When Na2Te in Fm-3m (at 2 GPa) is calculated with GGA-PBEsol, the hole mass (harmonic mean over directions) is 0.607 m_e, the shear modulus (Hill average) is 11.83 GPa, the Young's modulus (Hill average) is 31.15 GPa, the elastic constant C11 is 42.24 GPa and the elastic constant C12 is 21.47 GPa.
When AlB2-type scandium diboride (+1.6% (10-10) biaxial strain, out-of-plane dimension fixed) is calculated with GGA-PBEsol, the resistivity at 300 K is 8.8 μΩ cm. In the lab, unstrained ScB2 (P6/mmm) shows a resistivity of 55 μΩ cm.
We ran GGA-PBE on cubic diamond (carbon) (ε_biax = -2% in the (001) plane) and found that its volume is 5.5 Å³/atom. Experimentally, unstrained C (Fd-3m) has a volume of 5.67 Å³/atom (323 K, diffraction).
When Sr5CaN2Bi2 in I4/mmm is calculated with GGA-PBEsol, the bulk modulus is 49 GPa.